First-principles data

ZrTiO4 [Cmmm]
functional: DFT-LDA
atomic volume: 11.3 Å³ per atom

AlInY₄N₆ [P3m1, No. 156], neutral point defect In_Y (site 4 of 4), 36-atom supercell, referenced to the pure elements
functional: PET-OMat-S (machine-learned potential)
energy of formation: 3.88 eV

titanium dioxide [Pnma, No. 62], point defect Er_Ti, 1 of 8 replaced
functional: DFT (PBEsol)
total spin moment per cell: 4 Bohr magnetons
maximum site-projected spin moment: 3.074 Bohr magnetons

TiHf₂C₃ [P3̄m1, No. 164], neutral point defect Oᵢ, 24-atom supercell, referenced to the pure elements
functional: WC
remark: doubtful: it includes the strain energy of another functional's geometry
energy of formation: 0.84 eV

AlGaInP₃ [P3m1, No. 156]
functional: PET-MAD-S 1.6 (machine-learned potential)
lowest Γ-point phonon frequency excluding acoustic modes (imaginary reported as negative): 58.63 cm-1

GeSiC2 [P63mc], neutral Ge interstitial, 32-atom cell
functional: DFT (PBEsol)
maximum host-atom displacement: 2.306 Å

AgLi₂Sb [Cmcm, No. 63], (100) facet, 4.0 Å thick
functional: SCAN
calculated minimum direct band gap: 0.417 eV

FeNiGeSi [P21], (100) surface, 4.5 Å film
functional: DFT (PBE)
remark: doubtful
mean nearest-neighbour distance: 2.358 Å
slab thickness d between the centres of the outermost atoms: 3.053 Å
minimum atomic pair distance r_min: 2.294 Å

CsCl-type MgLi
functional: RPBE
average DOS within approximately ±0.4 eV of the Fermi level: 0.426 states/eV per atom

Sc2InAlN4 [P2/m], Sr substituting for Sc (site 1 of 2), under -0.5% of biaxial strain in the (001) plane (on the ordered crystal's own axes), 1 in 8
functional: DFT-LDA
lattice parameter a: 5.281 Å
unit-cell parameter b: 3.118 Å
c-axis lattice parameter: 5.511 Å
average distance from the dopant site to its 6 nearest neighbors: 2.310 Å
lattice volume change on a per-atom basis: 1.649 %

Hf3C2N [I4/mmm]
functional: DFT (PBEsol)
remark: without LO-TO splitting
highest-frequency Γ mode without LO–TO splitting: 635 cm-1

FeNi [P4/nmm, No. 129]
functional: EAM (force field)
remark: doubtful: it relaxed to a cell whose proportions differ from the given one's by over 8%
atomic volume: 10.7 Å³ per atom
experiment: FeNi (P4/mmm): volume = 11.49 Å³/atom (diffraction)